Computed values

When tetragonal Hf$_{4}$CoAg in #123 is calculated with PBEsol+SOC, the density of states N(E) averaged over approximately E$_{F}$ ± 0.4 eV is 0.729 states/eV per atom, the highest spin magnetic moment among all atomic sites is 0.632 μB and the maximum absolute local orbital moment is 0.045 μB.

When orthorhombic BaSeBr in #71 (-1.5% [010] uniaxial strain) is calculated with DFT-r2SCAN, the total energy per atom referenced to zero strain is 0.591 meV per atom and the uniaxial stress σ (positive in tension) is -0.350 GPa.

We ran MACE-MPA-0 (machine-learned potential) on tetragonal In$_{2}$TeSe in #99 (remark: without LO-TO splitting) and found that its maximum zone-center phonon frequency (no LO-TO splitting) is 111 cm-1.

When BaCu2Al3 in P6/mmm is calculated with BLYP, the cell volume per atom is 20.6 Å3/atom.

We ran DFT-PBEsol on PdAuSn4 in P4/mmm and found that its cell volume per atom is 23.6 Å3/atom.

We ran DFT-PBEsol on tetragonal Zn$_{2}$LaPtGa in #107 and found that its enthalpy of formation is -0.64 eV/atom.

When tetragonal Ni$_{7}$Al in #139 (under biaxial strain of +0.75% in the (100) plane) is calculated with PBEsol+DMFT, the calculated E$_{g}$ is 0.00 eV.

We ran DFT-HSE06 on cubic CaYCu$_{4}$ in #216 and found that its calculated E$_{g}$ is 0.00 eV.

When L10 NiPt in P4/mmm is calculated with DFT-PBEsol, the cell volume per atom is 12.8 Å3/atom.

When Pb3SnS2Se2 in Cmmm is calculated with PBE0+SOC, the cell volume per atom is 27.4 Å3/atom.

When trigonal CaBiAsO$_{6}$ in #149 is calculated with BEEF-vdW, the bulk modulus B is 91 GPa.

When orthorhombic La$_{4}$Zn$_{4}$As$_{3}$P in #44 is calculated with DFT-PBEsol, the cell volume per atom is 21.3 Å3/atom.

We ran DFT-r2SCAN on trigonal In$_{4}$P$_{2}$AsSb in #156 and found that its cell volume per atom is 28.7 Å3/atom.

When HfMoSe3Te in #156 (fixed TiMoSe3Te cell) is calculated with TM, the density of states N(E) averaged over approximately E$_{F}$ ± 0.2 eV is 0.226 states/eV per atom.

We ran DFT-HSE06 on cubic YRhPdZn in #216 and found that its wavenumber of the lowest-lying optical phonon at the Brillouin zone centre (negative if imaginary) is 118.6 cm-1.

We ran DFT-r2SCAN on orthorhombic FePSe in #31 and found that its wavenumber of the lowest-lying optical phonon at the Brillouin zone centre (negative if imaginary) is 156.0 cm-1.

We ran DFT-PBEsol on CaSnN2 in I-42d, No. 122 and found that its wavenumber of the lowest-lying optical phonon at the Brillouin zone centre (negative if imaginary) is 153.9 cm-1.

We ran DFT-PBEsol on Sb3Al2N5 in I-4m2 and found that its density of states N(E) averaged over approximately E$_{F}$ ± 0.2 eV is 0.230 states/eV per atom.

When Hf2GeN in P63/mmc (-1.2% biaxial strain in the (0001) plane) is calculated with DFT-HSE06, the density of states N(E) averaged over approximately E$_{F}$ ± 0.2 eV is 0.293 states/eV per atom, the total energy per atom referenced to zero strain is 3.068 meV per atom and the average in-plane normal stress (+ tensile, − compressive) is -2.768 GPa.

We ran DFT (LDA) on rhombohedral Sn$_{3}$TeSe$_{5}$ in #146 (under biaxial strain of -1.5% in the (0001) plane) (remark: without LO-TO splitting) and found that its maximum zone-center phonon frequency (no LO-TO splitting) is 242 cm-1.

When Ti2Cu3Ag in P-6m2 is calculated with DFT-HSE06, the cell volume per atom is 14.2 Å3/atom.

We ran PET-MAD-S 1.6 (machine-learned potential) on tetragonal Ba$_{2}$CuN$_{2}$ in #139 and found that its enthalpy of formation is -0.45 eV/atom.

We ran rVV10 on monoclinic ZrTiS$_{6}$ in #6 (+3.6% [010]/[001] shear strain) and found that its wavenumber of the lowest-lying optical phonon at the Brillouin zone centre (negative if imaginary) is 44.89 cm-1.

We ran PET-OMat-S (machine-learned potential) on orthorhombic Ga$_{4}$PNSb$_{2}$ in #38 and found that its cell volume per atom is 22.4 Å3/atom.

When hexagonal TaTiC$_{2}$ in #187 is calculated with DFT-r2SCAN, the ρ is 9.587 g/cm^3, the average nearest-neighbor distance ⟨d$_{NN}$⟩ is 2.164 Å, the a is 4.892 Å, the lattice parameter c is 6.339 Å and the average of the 6 shortest interatomic distances from the Ti site is 2.114 Å.

Experiment gives unstrained InP (zinc blende, F-43m) a highest zone-centre phonon of 302 cm⁻¹ (confocal micro-Raman). We ran optB86b-vdW on rock salt indium(III) phosphide in #225 (-2.25% [111] uniaxial strain) (remark: without LO-TO splitting) and found that its maximum zone-center phonon frequency (no LO-TO splitting) is 169 cm-1.

When monoclinic SnGe$_{4}$Se$_{2}$Te$_{3}$ in #8 is calculated with AM05 (remark: doubtful: it includes the strain energy of another functional's geometry), the enthalpy of formation is -0.17 eV/atom.

We ran DFT-PBEsol on orthorhombic Sn$_{2}$GeSiO$_{8}$ in #65 and found that its hole conductivity effective mass (directional harmonic mean) is 1.367 mₑ, its Hill-averaged shear modulus G$_{H}$ is 116.7 GPa, its modulus of elasticity (Hill average) is 298.6 GPa, its ν$_{VRH}$ is 0.280 and its aggregate compressional wave velocity V$_{P}$ is 7.819 km s⁻¹.

In experiments on unstrained TiO2 (rutile, P42/mnm), the highest zone-centre phonon is 826 cm⁻¹ (B2g, highest Raman-active mode). We ran DFT-PBEsol on TiO2 in C2/m (on the lattice of ZrO2) (remark: without LO-TO splitting) and found that its maximum zone-center phonon frequency (no LO-TO splitting) is 651 cm-1.

We ran HISS+SOC on rhombohedral K$_{3}$LuBr$_{6}$ in #146 and found that its calculated E$_{g}$ is 6.15 eV.

We ran DFT-HSE06 on monoclinic PbZn$_{5}$S$_{4}$Te$_{2}$ in #8 (remark: without LO-TO splitting) and found that its maximum zone-center phonon frequency (no LO-TO splitting) is 322 cm-1.

We ran PET-OMAD-S (machine-learned potential) on tetragonal HfSnO$_{4}$ in #119 (under biaxial strain of -0.8% in the (110) plane) and found that its total energy per atom referenced to zero strain is 0.853 meV per atom and its average in-plane normal stress (+ tensile, − compressive) is -1.322 GPa.